formula, symmetry, case, theory, remark, result, lab value
Cu, Fm-3m, -0.8% biaxial strain parallel to (001), r²SCAN, -, "density of states within about 0.2 eV of the Fermi level 0.284 states/eV per atom; mean Fermi velocity 11.42 10⁵ m/s; Drude plasma energy (mean over directions) 9.311 eV; Drude plasma energy (in the basal plane) 9.308 eV; Drude plasma energy (along c) 9.316 eV; resistivity times mean free path, ρλ (mean over directions) 6.531 10⁻¹⁶ Ω m²", "unstrained Cu (Fm-3m): plasma energy = 8.8 eV (Drude fit to optical data), plasma energy = 9.3 eV (optical constants), plasma energy = 9.3 eV (bulk)"
B2 ZrRu, Pm-3m, -, r²SCAN, -, density of states within about 0.2 eV of the Fermi level 0.258 states/eV per atom; mean Fermi velocity 7.454 10⁵ m/s; shear modulus (Hill average) 88.30 GPa; Young's modulus (Hill average) 229.8 GPa; elastic constant C11 362.1 GPa; elastic constant C12 107.4 GPa, -
α′-InAg3, -, 2.5 GPa, LDA, doubtful, density of states within about 0.2 eV of the Fermi level 0.278 states/eV per atom, -
ZnLa, Pm-3m, -, revTPSS, -, density of states within about 0.2 eV of the Fermi level 0.971 states/eV per atom; mean Fermi velocity 4.534 10⁵ m/s, -
Heusler ScCu2Ga, Fm-3m, -, GGA-PBEsol, -, density of states within about 0.2 eV of the Fermi level 0.343 states/eV per atom; mean Fermi velocity 5.997 10⁵ m/s; shear modulus (Hill average) 43.30 GPa; Young's modulus (Hill average) 115.9 GPa; elastic constant C11 151.2 GPa; elastic constant C12 103.9 GPa, -
fcc Rh, -, 20 GPa, GGA-PBEsol, -, density of states within about 0.2 eV of the Fermi level 1.148 states/eV per atom; mean Fermi velocity 6.694 10⁵ m/s; shear modulus (Hill average) 213.6 GPa; Young's modulus (Hill average) 543.1 GPa; elastic constant C11 602.7 GPa; elastic constant C12 292.3 GPa, "Rh (Fm-3m) at ambient pressure: shear modulus = 154.2 GPa (single crystal, Voigt average of elastic constants measured at room temperature), Young's modulus = 372 GPa (298 K), C11 = 413 GPa (single crystal), C12 = 193.5 GPa (single crystal, 300 K)"
Hf2TiZrN4, I-4m2, -, GGA-PBEsol, -, density of states within about 0.2 eV of the Fermi level 0.348 states/eV per atom; shear modulus (Hill average) 170.4 GPa; Young's modulus (Hill average) 424.7 GPa; elastic constant C11 610.1 GPa; elastic constant C12 116.7 GPa; elastic constant C13 113.5 GPa, -
AlCuTi2, I4/mmm, -, r²SCAN, -, "density of states within about 0.2 eV of the Fermi level 1.095 states/eV per atom; mean Fermi velocity 3.324 10⁵ m/s; Drude plasma energy (mean over directions) 5.114 eV; Drude plasma energy (in the basal plane) 5.430 eV; Drude plasma energy (along c) 4.416 eV; resistivity times mean free path, ρλ (mean over directions) 7.315 10⁻¹⁶ Ω m²", -
trigonal Ti2C, R-3m, -, LDA (VWN), -, density of states within about 0.2 eV of the Fermi level 0.599 states/eV per atom; mean Fermi velocity 2.977 10⁵ m/s, -
cubic TaC, -, 8 GPa, r²SCAN, -, "density of states within about 0.2 eV of the Fermi level 0.295 states/eV per atom; mean Fermi velocity 10.17 10⁵ m/s; Drude plasma energy (mean over directions) 8.567 eV; resistivity times mean free path, ρλ (mean over directions) 6.900 10⁻¹⁶ Ω m²", TaC (Fm-3m) at ambient pressure: plasma energy = 7.9 eV (fit to optical phase data)
Al5Ag, P2/m, -, r²SCAN, -, "density of states within about 0.2 eV of the Fermi level 0.363 states/eV per atom; Drude plasma energy (mean over directions) 8.967 eV; resistivity times mean free path, ρλ (mean over directions) 7.728 10⁻¹⁶ Ω m²", -
A15 Cr3Ge, -, -, LDA, -, density of states within about 0.2 eV of the Fermi level 0.723 states/eV per atom, -
B2 AgMg, -, -, GGA-PBEsol, -, density of states within about 0.2 eV of the Fermi level 0.274 states/eV per atom; mean Fermi velocity 13.28 10⁵ m/s; shear modulus (Hill average) 30.48 GPa; Young's modulus (Hill average) 80.40 GPa; elastic constant C11 89.57 GPa; elastic constant C12 66.18 GPa, "C11 = 85.35 GPa (beta', single crystal, 200 K), C12 = 59.3 GPa (beta', single crystal, 77 K)"
AlB2-type ScB2, P6/mmm, "[11-20], [0001] shear strain component = +3%", PW91, -, "density of states within about 0.2 eV of the Fermi level 0.313 states/eV per atom; mean Fermi velocity 5.909 10⁵ m/s; Drude plasma energy (mean over directions) 5.507 eV; resistivity times mean free path, ρλ (mean over directions) 10.05 10⁻¹⁶ Ω m²; energy relative to the unstrained cell 5.078 meV/atom; shear stress 5.425 GPa", -
Al2CuAg, Pmm2, -, GGA-PBE, -, density of states within about 0.2 eV of the Fermi level 0.244 states/eV per atom; mean Fermi velocity 8.582 10⁵ m/s, -
L12 In3Y, -, 8 GPa, PW91, -, density of states within about 0.2 eV of the Fermi level 0.435 states/eV per atom, -
CrB-type WB, -, -, r²SCAN, -, "density of states within about 0.2 eV of the Fermi level 0.373 states/eV per atom; mean Fermi velocity 7.040 10⁵ m/s; Drude plasma energy (mean over directions) 7.477 eV; resistivity times mean free path, ρλ (mean over directions) 7.151 10⁻¹⁶ Ω m²", -
IrMo3, Pm-3n, -, GGA-PBE, doubtful, density of states within about 0.2 eV of the Fermi level 1.054 states/eV per atom, -
IrO2, P42/mnm, +1.2% biaxial strain in the (001) plane, GGA-PBE, -, "density of states within about 0.2 eV of the Fermi level 0.514 states/eV per atom; energy relative to the unstrained cell 4.354 meV/atom; mean in-plane stress, positive in tension 5.099 GPa", -
W7Ta, P-4m2, -, GGA-PBE, -, density of states within about 0.2 eV of the Fermi level 0.439 states/eV per atom, -
B2 CoAl, Pm-3m, +0.8% biaxial strain in the (001) plane, r²SCAN, -, "density of states within about 0.2 eV of the Fermi level 0.372 states/eV per atom; mean Fermi velocity 3.179 10⁵ m/s; Drude plasma energy (mean over directions) 3.806 eV; Drude plasma energy (in the basal plane) 3.855 eV; Drude plasma energy (along c) 3.707 eV; resistivity times mean free path, ρλ (mean over directions) 19.25 10⁻¹⁶ Ω m²", -
bcc V, -, +1.5% axial strain in the [001] direction, GGA-PBEsol, -, "density of states within about 0.2 eV of the Fermi level 1.716 states/eV per atom; mean Fermi velocity 4.064 10⁵ m/s; Drude plasma energy (mean over directions) 8.366 eV; Drude plasma energy (in the basal plane) 8.404 eV; Drude plasma energy (along c) 8.289 eV; resistivity times mean free path, ρλ (mean over directions) 3.396 10⁻¹⁶ Ω m²", "unstrained V (Im-3m): plasma energy = 4.92 eV (from infrared Drude fit, optical), plasma energy = 5.2 eV"
NbRh, P4/mmm, -, GGA-PBE, -, "density of states within about 0.2 eV of the Fermi level 0.808 states/eV per atom; mean Fermi velocity 6.205 10⁵ m/s; Drude plasma energy (mean over directions) 7.710 eV; Drude plasma energy (in the basal plane) 7.659 eV; Drude plasma energy (along c) 7.812 eV; resistivity times mean free path, ρλ (mean over directions) 5.632 10⁻¹⁶ Ω m²", -
TiAgRhRu, F-43m, -, GGA-PBE, -, density of states within about 0.2 eV of the Fermi level 1.302 states/eV per atom; mean Fermi velocity 2.281 10⁵ m/s, -
WCuAgTi, P4mm, -, GGA-PBEsol, -, density of states within about 0.2 eV of the Fermi level 0.848 states/eV per atom; mean Fermi velocity 3.061 10⁵ m/s; spin polarisation near the Fermi level -4.43 %; elastic constant C11 263.7 GPa; elastic constant C12 126.9 GPa; elastic constant C13 138.2 GPa, -
Mo2Nb, I4/mmm, -, GGA-PBE, -, density of states within about 0.2 eV of the Fermi level 0.505 states/eV per atom; mean Fermi velocity 7.363 10⁵ m/s; shear modulus (Hill average) 99.00 GPa; Young's modulus (Hill average) 259.6 GPa; elastic constant C11 408.7 GPa; elastic constant C12 140.9 GPa, -
Pt2Ge3, P-3m1, -, GGA-PBEsol, -, density of states within about 0.2 eV of the Fermi level 0.480 states/eV per atom, -
HgMgBi, P4/nmm, -, MS2, doubtful, density of states within about 0.2 eV of the Fermi level 0.421 states/eV per atom, -
LaCu2, P6/mmm, at 5 GPa, optB88-vdW, -, density of states within about 0.2 eV of the Fermi level 0.602 states/eV per atom; mean Fermi velocity 5.450 10⁵ m/s, -
kotulskite (PdTe), -, -, GGA-PBE, -, density of states within about 0.2 eV of the Fermi level 0.489 states/eV per atom; mean Fermi velocity 6.018 10⁵ m/s, -
MoTa, P4/nmm, in the WMo lattice, GGA-PBEsol, -, "density of states within about 0.2 eV of the Fermi level 0.542 states/eV per atom; mean Fermi velocity 7.861 10⁵ m/s; Drude plasma energy (mean over directions) 8.173 eV; Drude plasma energy (in the basal plane) 8.276 eV; Drude plasma energy (along c) 7.964 eV; resistivity times mean free path, ρλ (mean over directions) 6.797 10⁻¹⁶ Ω m²", -
hexagonal close-packed Os, -, +1.6% biaxial strain parallel to (0001), GGA-PBE, -, "density of states within about 0.2 eV of the Fermi level 0.633 states/eV per atom; mean Fermi velocity 7.517 10⁵ m/s; Drude plasma energy (mean over directions) 8.087 eV; Drude plasma energy (in the basal plane) 7.513 eV; Drude plasma energy (along c) 9.128 eV; resistivity times mean free path, ρλ (mean over directions) 5.775 10⁻¹⁶ Ω m²", -